wurtzite BeO, -1% equibiaxial strain in (0001) / HSE06@PBE / calculated minimum vertical band gap 9.695 eV [observed: unstrained BeO (wurtzite, P63mc): band gap = 10.6 eV]
zinc-blende AlP [F-43m], uniaxial ε_[001] = +2.4%, ε⊥ = 0 / GW (G0W0 from PBE) / calculated minimum vertical band gap 3.960 eV [observed: unstrained AlP (F-43m): smallest direct gap = 3.6 eV (298 K, at zone centre)]
2H-AlN, under 5 GPa pressure / PBEsol / calculated minimum vertical band gap 4.308 eV [observed: AlN (P63mc) at ambient pressure: band gap = 6.23 eV (300 K)]
ZnO [F-43m], under 15 GPa pressure / GW (G0W0 from PBEsol) / calculated minimum vertical band gap 2.071 eV [observed: ZnO (zinc blende, F-43m) at ambient pressure: band gap = 3.27 eV]
ZrSiC2 [P3m1] / AM05 / calculated minimum vertical band gap 0.845 eV
BaAlSiH [P3m1] / GW (G0W0 from PBE) / calculated minimum vertical band gap 1.462 eV
KO3Br [R3m], +1.2% biaxial strain in the (0001) plane / HSE06@PBE / calculated minimum vertical band gap 5.071 eV
cubic CdTe, +1% equibiaxial strain in (001) / HSE06@PBE / calculated minimum vertical band gap 1.385 eV [observed: unstrained CdTe (cubic, F-43m): band gap = 1.44 eV (direct)]
rock-salt CaTe [Fm-3m] / r²SCAN / calculated minimum vertical band gap 3.073 eV
NaNCO [R3m] / PBE0@PBE / calculated minimum vertical band gap 6.894 eV
ordered AlAs0.5Sb0.5 [P-4m2], uniaxial ε_[001] = +2.4%, ε⊥ = 0 / GW (G0W0 from PBE) / calculated minimum vertical band gap 1.288 eV
Al2BP3 [P3m1] / HSE06 / calculated minimum vertical band gap 2.075 eV
Cd2STe [P-4m2] / rev-vdW-DF2 / calculated minimum vertical band gap 0.357 eV
zinc-blende InP [F-43m], +1.5% equibiaxial strain in (111) / HSE06@PBE / calculated minimum vertical band gap 1.105 eV [observed: unstrained InP (F-43m): band gap = 1.35 eV (300 K)]
zinc-blende CdSe [F-43m] / HSE06@PBE / calculated minimum vertical band gap 1.373 eV [observed: band gap = 1.7 eV (zincblende, 300 K)]
PbZnSe2 [P-4m2] / LDA / calculated minimum vertical band gap 1.033 eV
ZnSiN2 [R3m], -4.5% equibiaxial strain in (0001) / GW (G0W0 from PBE) / calculated minimum vertical band gap 2.177 eV
hexagonal La2O3 [P-3m1], +2.4% biaxial strain in the (0001) plane / PBE / calculated minimum vertical band gap 3.978 eV [observed: La2O3 (C-form, Ia-3): optical gap = 5.6 eV (film, onset of strong absorption, UV absorption edge)]
ordered Sc0.5Ga0.5N [R-3m] / PBEsol+SOC / calculated minimum vertical band gap 2.841 eV
NaSrAs [P-62m] / HSE06@PBE / calculated minimum vertical band gap 1.651 eV
half-Heusler TiNiGe [F-43m] / rSCAN / calculated minimum vertical band gap 1.627 eV
cubic Li2S, shear strain of +3% between the [110] and [001] directions / PBE / calculated minimum vertical band gap 4.195 eV
rock-salt MgS / HSE06@PBE / calculated minimum vertical band gap 4.960 eV
zinc-blende ZnS [F-43m], +0.8% equibiaxial strain in (001) / LDA / calculated minimum vertical band gap 1.989 eV [observed: unstrained ZnS (zincblende, F-43m): band gap = 3.8 eV (direct)]
tetragonal BaO2, shear strain of +4.5% between the [110] and [001] directions / r²SCAN / calculated minimum vertical band gap 2.740 eV
AlBAs2 [P-4m2], -1% equibiaxial strain in (001) / HSE06@PBE / calculated minimum vertical band gap 1.401 eV
ordered Ge0.75Si0.25 [P-4m2], -1.5% equibiaxial strain in (001) / PBE0 / calculated minimum vertical band gap 1.886 eV
SiSe2 [P41212] / PBE / calculated minimum vertical band gap 2.097 eV
ordered In0.5Al0.5P [P-4m2] / PBEsol / calculated minimum vertical band gap 1.648 eV [observed: In0.5Al0.5P (zincblende random alloy, F-43m): smallest direct gap = 2.6 eV (film, low-temperature optical absorption)]
InGaP2 [P3m1], on the lattice of InAlP2 / PBE / calculated minimum vertical band gap 0.506 eV [observed: unstrained Ga0.5In0.5P (alloy, F-43m): band gap = 1.9 eV (298 K, direct, random alloy (disordered Ga/In))]
beta-quartz BeF2 / GW (G0W0 from PBEsol) / calculated minimum vertical band gap 12.89 eV
cubic LaH3 / HSE06 / calculated minimum vertical band gap 0.434 eV [observed: optical gap = 1.87 eV]